Computed values

DFT (r2SCAN) predicts that Cr8Sn in I4/mmm (remark: doubtful: it includes the strain energy of another functional's geometry) has a formation energy of 0.65 eV/atom. SCAN+rVV10 predicts that CuAl3As2Te2 in P-4m2 has a formation energy of -0.46 eV/atom. DFT (PBEsol) predicts that Mn3P4 in Immm has a formation energy of -0.03 eV/atom. DFT (r2SCAN) gives Cu4AlGaO7 in P63/mmc a formation energy of -1.31 eV/atom. PET-OMat-S (machine-learned potential) gives Co2Cu4Al5In3 in C2 a formation energy of -0.14 eV/atom. Experimentally, CdFe2O4 (Fd-3m) has a formation enthalpy of -1065 kJ/mol (298 K). hybrid DFT (HSE06) predicts that CdFe2O4 in Imma has a formation energy of -1.48 eV/atom. PET-OMat-S (machine-learned potential) predicts that CaAl2Te4 in I422 has a formation energy of -0.77 eV/atom. MS-PBEl predicts that Ru6Al5P in Immm (remark: doubtful: it includes the strain energy of another functional's geometry) has a formation energy of -0.71 eV/atom. mBEEF gives BaCaTa2O6 in P4/mmm a formation energy of -3.02 eV/atom. hybrid DFT (HSE06) gives cubic CaVO3 a formation energy of -2.78 eV/atom. RPA@r2SCAN predicts that NbAlF3 in Pm-3m has a formation energy of -1.55 eV/atom. GAM gives Nb2MoPt in P4/mmm a formation energy of -0.23 eV/atom. When ScRh (Pm-3m) is measured, the formation enthalpy is -189 kJ/mol, or -0.979 eV/atom. hybrid DFT (HSE06) predicts that ScRh in P4/mmm has a formation energy of -1.27 eV/atom. vdW-DF-cx predicts that FeNiCl6 in P-31m has a formation energy of -0.93 eV/atom. DFT (r2SCAN) predicts that NaAgZn2F6 in P4/mmm has a formation energy of -2.35 eV/atom. MACE-MPA-0 (machine-learned potential) predicts that NiGe in F-43m has a formation energy of 0.29 eV/atom. DFT (PBEsol) predicts that Mo4Ru5Al in P4/mmm has a formation energy of -0.07 eV/atom. BLYP predicts that SrLaZn2Si2 in P-3m1 has a formation energy of -0.57 eV/atom. AM05 predicts that Sb2RuTiO6 in C2/m (remark: doubtful: it includes the strain energy of another functional's geometry) has a formation energy of -1.28 eV/atom. r2SCAN+D3(BJ) gives Ge2H6O2S in Cmcm a formation energy of -0.19 eV/atom. rev-vdW-DF2 gives WPtS3Se in Pm a formation energy of -0.41 eV/atom. Experiment gives Li2O (fluorite type, Fm-3m) a formation enthalpy of -142.4 kcal/mol (298 K). SevenNet-l3i5 (machine-learned potential) predicts that Li2O in I41/amd has a formation energy of -1.52 eV/atom. BEEF-vdW gives Lu2Co3NiSi4 in C222 (remark: doubtful: it includes the strain energy of another functional's geometry) a formation energy of -0.74 eV/atom. DFT (LDA) gives Cu8Sn in I4/mmm a formation energy of 0.04 eV/atom. vdW-DF2 gives TiSn2PtS8 in Cm (remark: doubtful: it includes the strain energy of another functional's geometry) a formation energy of -0.60 eV/atom. PBEsol+D3 predicts that KAgZnO2 in C2/m (remark: doubtful: it includes the strain energy of another functional's geometry) has a formation energy of -1.11 eV/atom. DFT (PBEsol) predicts that SrCaIr3Rh in R-3m (R-3m-type order, 25% pairs of dissimilar atoms) has a formation energy of -0.32 eV/atom. DFT (LDA) gives In2GaAlSb2As2 in Cm (remark: doubtful: it includes the strain energy of another functional's geometry) a formation energy of -0.18 eV/atom. OFR2 predicts that Ca2HfNb3Ir4 in C222 (remark: doubtful: it includes the strain energy of another functional's geometry) has a formation energy of -0.59 eV/atom. hybrid DFT (HSE06) gives Cs2InCl5 in P4/mmm a formation energy of -1.73 eV/atom. MS2 predicts that Sn2Ge6Se6TeS in Imm2 (remark: doubtful: it includes the strain energy of another functional's geometry) has a formation energy of -0.20 eV/atom. PET-OMat-S (machine-learned potential) gives SnSi7C2Ge6 in R3m a formation energy of 0.24 eV/atom.